DFT results

BEEF-vdW run on Mg2LaHgP3 [P6_3/mmc, no. 194] finished: formation energy = -0.70 eV per atom
r²SCAN+D3(BJ) run on pyrite-type magnesium dioxide finished: formation energy = -1.92 eV per atom; vs experiment: formation enthalpy -148.9 kcal/mol (298 K)
GGA-PBEsol run on BaCdSn2Se4 [C2/m] (remark: without LO-TO splitting) finished: highest zone-center phonon = 167 cm⁻¹
r²SCAN+D3(BJ) run on Hf2TeSe3 [Cm, no. 8] finished: formation energy = -1.40 eV per atom
r²SCAN+rVV10 run on CaSn3PbS5 [Imm2, no. 44] finished: volume = 24.5 Å³ per atom
GGA-PBEsol run on Ba2Pt [R-3m, no. 166] finished: volume = 42.6 Å³ per atom
r²SCAN run on beta-HgS [F-43m] finished: highest zone-centre vibration of the computed cell = 158.1 cm⁻¹
r²SCAN run on BaSr2ZrSn2O9 [P3m1, no. 156] finished: electron effective mass = 0.35 electron masses
GGA-PBEsol run on LaTi2Ge4 [I4/mmm, no. 139] finished: density of states within about 0.2 eV of the Fermi level = 0.465 states/eV per atom, shear modulus (Hill average) = 53.70 GPa, Young's modulus (Hill average) = 137.5 GPa, elastic constant C11 = 172.6 GPa, elastic constant C12 = 103.0 GPa, elastic constant C13 = 48.46 GPa
WC run on Y2SbO2 [I4/mmm, no. 139], on the lattice of Y2BiO2 finished: density of states within about 0.2 eV of the Fermi level = 0.137 states/eV per atom
optB88-vdW run on Sr4Se2BrCl3 [Cm, no. 8] finished: electron effective mass = 0.29 electron masses
HSE run on K2La2SSe3 [P3m1, no. 156] finished: calculated band gap = 3.10 eV
PET-OMAD-S (machine-learned potential) run on GaAl2As3 [C222, no. 21] finished: bulk modulus = 66 GPa
r²SCAN+SOC run on Mg2Pt3Zn3 [Amm2, no. 38] (remark: doubtful: it includes the strain energy of another functional's geometry) finished: formation energy = -0.64 eV per atom
PET-OMat-S+D3(BJ) (machine-learned potential) run on HP1-SiS2 [P21/c], +1.6% uniaxial strain along [010] (remark: without LO-TO splitting) finished: highest zone-center phonon = 593 cm⁻¹; vs experiment: unstrained SiS2 (bulk chain structure of edge-sharing tetrahedra, Ibam): highest zone-centre phonon 630 cm⁻¹ (Raman)
r²SCAN run on VTaP2 [P-3m1], on the lattice of VWP2 (remark: without LO-TO splitting) finished: highest zone-center phonon = 447 cm⁻¹
GGA-PBEsol run on Cd4Zn3S6Se [R3m, no. 160], at 1 GPa finished: volume = 22.4 Å³ per atom
GGA-PBEsol run on PtHg5 [Cmmm] finished: density of states within about 0.2 eV of the Fermi level = 0.427 states/eV per atom
PBEsol+D3(BJ) run on K3Au3P2 [R-3m, no. 166] finished: formation energy = -0.43 eV per atom
WC run on Pd2AgZn [Fm-3m, no. 225], at 16 GPa finished: lowest optical phonon at the zone centre (negative if imaginary) = 170.6 cm⁻¹
GGA-PBEsol run on Nb3VSi2C2 [P3m1] finished: formation energy = -0.62 eV per atom
GGA-PBEsol run on spinel cadmium indium oxide, +1% uniaxial strain along [001], other dimensions held finished: energy relative to the unstrained cell = 0.776 meV/atom, uniaxial stress, positive in tension = 1.786 GPa
TM run on Mn2SnSe4 [Cmmm, no. 65] finished: density of states within about 0.2 eV of the Fermi level = 0.096 states/eV per atom, largest spin moment on one atom = 4.241 μB
PET-MAD-S 1.6 (machine-learned potential) run on ScAuS2 [P3m1, no. 156] finished: volume = 20.6 Å³ per atom
MS1 run on TiCu3 [Pm-3m, no. 221], on the lattice of TiPd3 finished: magnetic moment = 0.45 μB per atom
r²SCAN+D3(BJ) run on SO2Cl2 [Fdd2], at 6 GPa (remark: without LO-TO splitting) finished: highest zone-center phonon = 1433 cm⁻¹
Stillinger-Weber (force field) run on Hg2ZnSe2Te [I-4m2, no. 119] finished: elastic constant C44 = 20.48 GPa, Poisson's ratio (Hill average) = 0.351, longitudinal speed of sound in a polycrystal = 3.121 km/s, transverse speed of sound in a polycrystal = 1.497 km/s, elastic Debye temperature = 165.4 K
HSE run on AlZn3 [R-3m, no. 166], -1.5% biaxial strain in the (0001) plane (remark: doubtful: it relaxed to a cell whose proportions differ from the given one's by over 8%) finished: density of states within about 0.2 eV of the Fermi level = 0.249 states/eV per atom, mean Fermi velocity = 15.16 10⁵ m/s, energy relative to the unstrained cell = 2.445 meV/atom, mean in-plane stress, positive in tension = 0.384 GPa
HISS run on WRh2 [Immm] finished: bulk modulus = 332 GPa
PET-MAD-S 1.6 (machine-learned potential) run on AgGaSe2O8 [C2/m, no. 12] (remark: without LO-TO splitting) finished: highest zone-center phonon = 950 cm⁻¹
vdW-DF2 run on Ba4SiGeTe4Se4 [Pm, no. 6] finished: calculated band gap = 0.67 eV
SevenNet-0 (machine-learned potential) run on cesium hexafluoroiodate(V) [R-3, no. 148] finished: formation energy = -1.93 eV per atom